Simulation summary

| Compound | Space group | System | Method | Computed band gap [eV] | measured |
|---|---|---|---|---|---|
| HfPt₃Pd₄ intermetallic | Immm | (1 0 0) face, thickness t = 9.8 Å | DFT (PBEsol) | 0.00 | - |
| trigonal tellurium | - | (0001) face, thickness t = 7.9 Å | WC | 0.00 | bulk Te (P3221): band gap = 0.33 eV |
| potassium lithium antimonide KLi₂Sb | Pmmn | - | DFT-LDA | 1.04 | - |
| ZrSe₂ (zirconium diselenide) | R3̄m | two-dimensional crystal, 3-layer stack | HSE06+D3 | 1.01 | ZrSe2 (P-3m1): band gap = 1.1 eV (film, doped, 1 layer, 300 K, ARPES) |